Simulation summary

When alpha-beryllium oxide (under biaxial strain of -0.75% in the (11-20) plane) is calculated with r²SCAN, the cell length a is 2.682 Å, the cell parameter along the c axis is 4.343 Å, the calculated density is 3.054 g/cm3, the mean distance to the closest neighbouring atom is 1.636 Å, the shortest center-to-vertex distance in the Be coordination polyhedron is 1.636 Å and the longest Be–neighbour distance in the first coordination sphere is 1.643 Å. Measurements on unstrained BeO (bromellite (zincite type), P63mc) find a = 2.698, c = 4.377 Å (299 K, X-ray diffraction). Measurements on unstrained BeO (hexagonal, P63mc) find a density of 3008 kg/m³. We ran PBEsol on Y3RhAl3Ge2 (P-62m) and found that its E_form is -0.9 eV per atom. When Pt5Si (P-1) is calculated with PBEsol, the atomic volume is 15 Å³ per atom. We ran PET-MAD-S 1.6 (machine-learned potential) on Rh2CuGa (Fm-3m) (remark: without LO-TO splitting) and found that its maximum zone-center phonon frequency (no LO-TO splitting) is 229 cm-1. We ran OFR2 on hexagonal tungsten carbide and found that its atomic volume is 10 Å³ per atom. As measured, it has a volume of 10.32 Å³/atom (diffraction). We ran r2SCAN+SOC on AuSiAs (R3m) (ε_[11-20] = -1.5%, uniaxial) and found that its ΔE vs. the undeformed cell is 1.686 meV per atom and its applied uniaxial stress (σ > 0 for tension) is -1.616 GPa. We ran optB88-vdW on HfPtSSe3 (P3m1) (under biaxial strain of +4.5% in the (0001) plane) and found that its frequency of the lowest Γ-point optical mode (negative values denote imaginary frequencies) is 34.06 cm-1. We ran PBEsol on La2AsTe (R3m) (remark: without LO-TO splitting) and found that its maximum zone-center phonon frequency (no LO-TO splitting) is 177 cm-1. When lead metavanadate (P-31m) is calculated with SevenNet-l3i5 (machine-learned potential), the K_0 is 87 GPa. In the lab, PbV2O6 (Pnma) shows a bulk modulus of 86.1 GPa (synchrotron powder X-ray diffraction under pressure in neon). When indium(I) iodide (Cmcm) is calculated with LDA, the atomic volume is 34 Å³ per atom. As measured, it has a volume of 37.20 Å³/atom (diffraction). When Cd2Mg4S5O (Cm) is calculated with PBEsol, the atomic volume is 21 Å³ per atom. When CdHg3STe3 (Amm2) (-0.8% biaxial strain in the (001) plane) is calculated with r2SCAN+D4, the ΔE vs. the undeformed cell is 0.474 meV per atom and the average of the two in-plane principal stresses (tension taken as positive) is -0.301 GPa. When InSb2Te (P-1) is calculated with PBEsol, the calculated density is 6.896 g/cm3, the mean distance to the closest neighbouring atom is 2.940 Å, the cell length a is 4.323 Å, the cell parameter along the c axis is 8.855 Å and the mean distance d_avg of the 3 nearest atoms from the Te site is 2.969 Å. We ran PBEsol on WAl (P63/mmc) and found that its atomic volume is 15 Å³ per atom. We ran PBEsol on ordered BiOCl0.5Br0.5 (P4mm) and found that its E_form is -1.3 eV per atom. When Co2Al2Si (P-3m1) (ε_[0001] = +2%, uniaxial) is calculated with LDA, the computed energy band gap is 0.0 eV. When YScIn2N4 (I4/mmm) (under 4 GPa) is calculated with PBEsol, the atomic volume is 12 Å³ per atom. When TiRh2Li (P4/mmm) is calculated with r²SCAN, the average DOS within approximately ±0.2 eV of the Fermi level is 0.399 states/eV per atom, the average Fermi velocity is 5.907 10⁵ m/s, the direction-averaged Drude plasma frequency is 5.651 eV, the basal-plane Drude plasma energy ħω_p is 5.621 eV, the c-axis Drude plasma frequency is 5.712 eV and the directionally averaged resistivity–mean free path product is 10.48 10⁻¹⁶ Ω m². We ran HSE06 on Cu3AlGa2S6 (C2/m) and found that its mean Ga–neighbor distance (6 nearest neighbors) is 2.453 Å and its mean Al–neighbor distance (6 nearest neighbors) is 2.416 Å. We ran r2SCAN+rVV10 on BeCdO2 (I-42d) (at 12 GPa) and found that its computed minimum direct band gap is 2.230 eV. When Mn2Ni3Ag (P4/mmm) is calculated with vdW-DF-cx, the computed energy band gap is 0.0 eV. We ran MACE-MPA-0 (machine-learned potential) on Ba2Sr2As2O (I4/mmm) and found that its K_0 is 40 GPa. We ran GFN1-xTB (tight binding) on ordered AlP0.5As0.375Sb0.125 (P3m1) (ε_[11-20] = -2.25%, uniaxial) (remark: without LO-TO splitting) and found that its maximum zone-center phonon frequency (no LO-TO splitting) is 468 cm-1. When Ni4Au (C2/m) (on the lattice of Pt4Au) is calculated with WC, the net magnetization is 0.6 μ_B/atom.